Experiment gives SnC2N2S2 (P-1) an optical gap of 3.37 eV (powder, diffuse reflectance). rev-vdW-DF2 predicts that triclinic SnC2N2S2 (space group No. 2) has a calculated direct gap Eg,dir of 2.426 eV.

r2SCANh+SOC predicts that monoclinic niobium diarsenide (NbAs2) (space group No. 12) ((001) in-plane biaxial strain of +1%) (remark: doubtful) has a calculated direct gap Eg,dir of 0.380 eV.

B1WC predicts that rhombohedral LiPbNO (space group No. 160) has a calculated direct gap Eg,dir of 0.757 eV.

DD-RSH-CAM predicts that monoclinic Sr2ThLi2Se5 (space group No. 12) (in the Sr2ThLi2S5 lattice) has a calculated direct gap Eg,dir of 2.356 eV.

HSE06 hybrid DFT predicts that TaPtAl (space group F-43m) (-3.6% uniaxial strain along [110]) has a calculated direct gap Eg,dir of 0.667 eV.

DD-RSH-CAM+SOC predicts that rhombohedral Sc3Bi2AgSe8 (space group No. 160) has a calculated direct gap Eg,dir of 1.236 eV.

rev-vdW-DF2 gives MgV2O6 (space group C2/m) (-1.6% biaxial strain in the (010) plane) a calculated direct gap Eg,dir of 2.768 eV.

PBE0+SOC predicts that rhombohedral FrBaF3 (space group No. 161) has a calculated direct gap Eg,dir of 7.809 eV.